Q: What does rVV10 give for the point defect v_Te^{×} (site 1 of 5) in Bi3SbSTe5 (Cm, No. 8) (simulation box of 30 atoms)?
A: The computed maximum gap around the Fermi energy is 0.295 eV and the computed energy gap between occupied and unoccupied states is 0.295 eV.

Task: estimate the optB88-vdW result for tetragonal Sr2NiWO6.
Answer: computed maximum gap around the Fermi energy 0.899 eV and computed energy gap between occupied and unoccupied states 0.899 eV
Measurements on it find an optical gap of 3.17 eV (from a Tauc plot for direct transitions, at room temperature, by diffuse reflectance, on a powder).

Task: estimate the r2SCAN meta-GGA result for the point defect Al_Mg in MgZrO3 (R-3, No. 148) (1 of 8 replaced).
Answer: computed maximum gap around the Fermi energy 4.003 eV and computed energy gap between occupied and unoccupied states 0.904 eV

Task: estimate the HISS result for Ba3V2O8 (R-3m).
Answer: computed maximum gap around the Fermi energy 6.338 eV and computed energy gap between occupied and unoccupied states 6.338 eV
In the lab, it shows an optical gap of 3.57 eV (powder, diffuse reflectance edge).